Simulation summary

Within r2SCAN+U, Ca₃MnNaO₅ (#12) is found to have a volume of 12.7 Å³/atom. Within r2SCAN, Ru₃SiY₂ (#194) is found to have a volume of 17.4 Å³/atom. Measurements on SrS (Fm-3m) find a volume of 27.27 Å³/atom (diffraction). rock-salt strontium sulfide was studied in PBE, where its volume equals 27.8 Å³/atom. Within r2SCAN+rVV10, AgPbSF (P4bm) is found to have a volume of 18.8 Å³/atom. Within r2SCAN, CoCu₂OSe₂Sr (#5) is found to have a formation energy of -1.02 eV/atom. CrGe₂NaS₆ (#15) was studied in PBE, where its largest atomic moment equals 2.66 μB, its magnetisation equals 0.00 T and its lead of parallel spins over the best other order equals -1 meV per magnetic atom. Within r2SCAN+rVV10, C₂CuS₂ (#12) is found to have a magnetic moment of 0.00 μB/atom. Experiment gives Ba2YBiO6 (Fm-3m) a volume of 15.73 Å³/atom (diffraction). double perovskite Ba2YBiO6 (Fm-3m) was studied in r2SCAN, where its volume equals 15.9 Å³/atom. In experiments on SrHBr (P4/nmm), the density is 4.22 g/cm³ (PbClF type, 298 K). Within PBE, SrHBr (P4/nmm) is found to have a density of 4.19 g/cm³, an energy above competing phases of -32 meV/atom and a cohesive energy of 3.15 eV/atom. In experiments on CsBa2SnS4Cl (P21/c), the volume is 30.44 Å³/atom (153 K, diffraction). CsBa2SnS4Cl (I4/mcm) was studied in r2SCAN+rVV10, where its volume equals 29.9 Å³/atom. In the lab, AlB2Fe2 (Cmmm) shows an ordered moment of 1.22 μB (for Fe, 5 K, SQUID saturation magnetization per Fe atom) and a net moment of 0.48 μB/atom (at 2 K, by magnetometry, on a single crystal). AlB₂Fe₂ MAB phase was studied in r2SCAN, where its largest atomic moment equals 1.56 μB, its magnetisation equals 0.77 T and its size of the spin polarisation at Fermi level equals 77 %. Within PBE, CsSbZn (#194) is found to have a magnetic moment of 0.00 μB/atom. Within r2SCAN, LiCoSeCl (I212121) is found to have a density of 3.43 g/cm³ and a cohesive energy of 3.52 eV/atom. Within PBE, Au₄Tm (#87) is found to have a density of 16.62 g/cm³, an energy above competing phases of -25 meV/atom and a states at Fermi level of 0.30 per eV per atom. orthorhombic sodium amide was studied in G0W0 with the Bethe-Salpeter equation (from r2SCAN), where its theoretical optical gap by G0W0 and the Bethe-Salpeter equation equals 3.99 eV, its energy of the lowest direct exciton by G0W0 and the Bethe-Salpeter equation equals 3.99 eV and its theoretical binding energy of the exciton that the optical gap counts equals 0.99 eV. Within DD-r2SCANH, NaHSO₄·H₂O (#9) is found to have a theoretical band gap of 10.61 eV. Within r2SCAN, Al₅Co₂LaPt (#107) is found to have a magnetic moment of 0.00 μB/atom. Bi₃ClO₃S (#129) was studied in HSE06, where its theoretical band gap equals 1.68 eV. AgTeTl (#166) was studied in r2SCAN+rVV10, where its magnetic moment equals 0.00 μB/atom. Within r2SCAN+U, K2MoF6 (C2/m) is found to have a volume of 18.8 Å³/atom. tetragonal barium tungstate (gap: HSE06) was studied in the Bethe-Salpeter equation (on r2SCAN's bands), where its binding energy of the lowest singlet exciton by the Bethe-Salpeter equation equals 2.201 eV, its height of the first bright exciton above the lowest singlet equals 371 meV, its total oscillator strength of the first bright exciton equals 0.47 per nm³, its best-polarised oscillator strength of the first bright exciton equals 1.4 per nm³ and its height of the lowest singlet exciton above the lowest triplet equals 302.6 meV. In experiments on MnO (manganosite, Fm-3m), the formation enthalpy is -385.22 kJ/mol (298 K, calorimetry). Within r2SCAN, wurtzite MnO (P63mc) is found to have a formation energy of -1.90 eV/atom. Within r2SCAN, LaIr2Sb2 (P4/nmm) is found to have a magnetic moment of 0.07 μB/atom. Within r2SCAN+rVV10, AgYSe2 (P-3m1) is found to have a volume of 23.7 Å³/atom. AgBe₂InTe₄ (#82) was studied in r2SCAN+rVV10, where its theoretical band gap equals 1.21 eV. Fr2MnF5 (Cmc21) was studied in r2SCAN+U+rVV10, where its formation energy equals -2.95 eV/atom. Within r2SCAN+U, FeMn₂NbO₆ (#146) is found to have a largest atomic moment of 4.18 μB, a magnetisation of 0.00 T and a lead of parallel spins over the best other order of -70 meV per magnetic atom. Within PBE+U, Ac₂MnNiO₆ (#225) is found to have a formation energy of -2.69 eV/atom. LiN₃ (lithium azide) (#12) was studied in r2SCAN, where its magnetic moment equals 0.00 μB/atom. Within r2SCAN+U, BiCoF₆ (#13) is found to have a volume of 12.8 Å³/atom. Cu₄Se₄Ti (#111) was studied in PBE, where its magnetic moment equals 0.00 μB/atom. Within r2SCAN+U, PdMoF5 (Amm2) is found to have a largest atomic moment of 1.67 μB, a magnetisation of 0.00 T and a lead of parallel spins over the best other order of -94 meV per magnetic atom.